AlInGaBAs4 [Pm, monoclinic] was studied in DD-r2SCANH, where its theoretical bandgap equals 0.94 eV. SrCu2Si2 [Fmmm, orthorhombic] was studied in TPSS, where its theoretical bandgap equals 0.00 eV. Within DFT-HSE06, Fr2AgGaF6 [Fm-3m, cubic] (-1.5% biaxial strain in the (111) plane) is found to have a theoretical bandgap of 4.83 eV. MgZnO2 [P-4m2, tetragonal] (+1% biaxial strain in the (001) plane) was studied in B3LYP, where its theoretical bandgap equals 3.88 eV. Experimentally, Mg0.5Zn0.5O (alloy) has a band gap of 4.5 eV (film). Within DFT-HSE06, CdSnF6 [P312, trigonal] is found to have a theoretical bandgap of 6.18 eV. Within PBE0, La2LuAlO6 [P2_1/c, monoclinic] (on the lattice of La2LuScO6) is found to have a theoretical bandgap of 6.81 eV. Within HSE06+D3, InAlSSe [Pm] is found to have a theoretical bandgap of 2.13 eV. anticotunnite lithia was studied in DFT-HSE06, where its theoretical bandgap equals 7.52 eV. When Li2O (Fm-3m) is measured, the band gap is 8.0 eV. TiNiSi4 [P4/mmm, tetragonal] was studied in DFT-PBEsol, where its theoretical bandgap equals 0.00 eV. BeCdGeTe4 [I-4, tetragonal] was studied in r2SCAN0, where its theoretical bandgap equals 2.02 eV. Fe3CoNi [Cmcm, orthorhombic] was studied in DFT-HSE06 (remark: doubtful: it relaxed to a cell whose proportions differ from the given one's by over 8%), where its theoretical bandgap equals 0.00 eV. ZrTiNi [P4/nmm] (on the lattice of ZrTiPd) was studied in BLYP, where its theoretical bandgap equals 0.00 eV. HgScAu2Si2 [P-6m2, hexagonal] (+4.5% biaxial strain in the (0001) plane) was studied in DFT-r2SCAN, where its theoretical bandgap equals 0.00 eV. Cd2OSe [Fdd2, orthorhombic] (on the lattice of Mn2OSe) was studied in DFT-HSE06, where its theoretical bandgap equals 1.29 eV. WMo2Cr [F-43m, cubic] (-1.5% biaxial strain in the (001) plane) was studied in DFT-PBEsol, where its theoretical bandgap equals 0.00 eV. Within TPSS, CoNiAl2 [Cm, monoclinic] is found to have a theoretical bandgap of 0.00 eV. Within DFT-HSE06, CsKH2S2 [Pm, monoclinic] (-1% biaxial strain in the (100) plane) is found to have a theoretical bandgap of 4.08 eV. Cu3AsS4 [I-42m, tetragonal] (+3% uniaxial strain along [100]) was studied in HSE03 (remark: doubtful), where its theoretical bandgap equals 0.91 eV. When unstrained Cu3AsS4 (I-42m) is measured, the band gap is 1.2 eV. Within PBEsol+DMFT, Y3RhAl3Ge2 [P-62m, hexagonal] is found to have a theoretical bandgap of 0.00 eV. B4As3P [Cm, monoclinic] was studied in DFT-HSE06, where its theoretical bandgap equals 1.71 eV. Within PBEsol+D3(BJ), BeCd2S2Se [Imm2, orthorhombic] is found to have a theoretical bandgap of 1.27 eV. Within DFT-HSE06, W3Cr [Fm-3m, cubic] is found to have a theoretical bandgap of 0.00 eV. B2Ga2Al3As7 [R3m, rhombohedral] was studied in r2SCAN+D3(BJ), where its theoretical bandgap equals 0.54 eV. Within PBE0, Hg2Zn2Se3Te [C2, monoclinic] is found to have a theoretical bandgap of 1.48 eV.